Simulation summary

| crystal | symmetry | system | method | result | lab value |
|---|---|---|---|---|---|
| LaSiZn | P6_3/mmc | - | HSE06 | D(E) averaged from about 0.4 eV below to about 0.4 eV above E_F 0.457 states/eV per atom | - |
| Pd3Pt3Rh | R-3 | neutral palladium-on-platinum antisite (Pd_Pt), 28-atom cell, from the pure elements | PBEsol | formation energy E_f 0.06 eV | - |
| BaN6 | P21/m | (010) surface, 10.8 Å film | HSE06 | calculated band gap E_g 4.99 eV | - |
| FeGaHfIr(110) slab | F-43m | 4.3 Å film | PBEsol | net spin moment 0.34 μB per atom | - |
| F6RaSn(11-20) slab | R-3 | 7.6 Å film | HISS+SOC | calculated direct gap E_g,dir 8.818 eV | - |
| MgMoO4 | P4/nbm | - | HSE06 | calculated band gap E_g 3.59 eV | MgMoO4 (C2/m): optical gap = 4.97 eV (the energy at which the edge's Urbach tails converge, from 100 to 500 K, by optical absorption, on a single crystal) |
| AuTa2(100) slab | Fmmm | 9.1 Å film | HSEsol | calculated band gap E_g 0.00 eV | - |
| Ni2AuAg3Pd6In3 | Cm | - | PBEsol+DMFT | calculated band gap E_g 0.00 eV | - |